Calculated properties

PBEsol run on orthorhombic Pd3HgO6 (Cmmm) finished: bulk modulus B0 = 194 GPa
HSE06+D3(BJ) run on 1T-hafnium diselenide, -2.4% [11-20] uniaxial strain finished: calculated smallest valence-to-conduction band gap at the same k-point = 1.756 eV, E(ε) − E(0) = 5.797 meV atom⁻¹, uniaxial stress (tension positive) = -3.301 GPa [experiment: unstrained HfSe2 (1T, P-3m1): smallest direct gap = 2.02 eV (reflectivity)]
HSE06 run on cubic niobium monosulfide (Pm-3m) finished: electronic density of states near the Fermi level (within about 0.2 eV) = 0.433 states/eV per atom
LDA run on triclinic Cd2SnGeBr8 (P-1) finished: me* = 0.47 mₑ
HSE06 run on rhombohedral PdInO2 (R-3m) finished: electronic density of states near the Fermi level (within about 0.2 eV) = 0.096 states/eV per atom
r2SCAN run on trigonal WTa2Mo6 (P-31m) finished: heat of formation = -0.08 eV/atom
HSE06 run on K2CaCdSb2 (P-4m2), -1.2% uniaxial strain along [100] finished: frequency of the lowest Γ-point optical mode (negative values denote imaginary frequencies) = 71.98 cm⁻¹
r2SCAN run on rhombohedral MgZn4S4Se (R3m) (remark: without LO-TO splitting) finished: top zone-centre optical mode = 392 cm⁻¹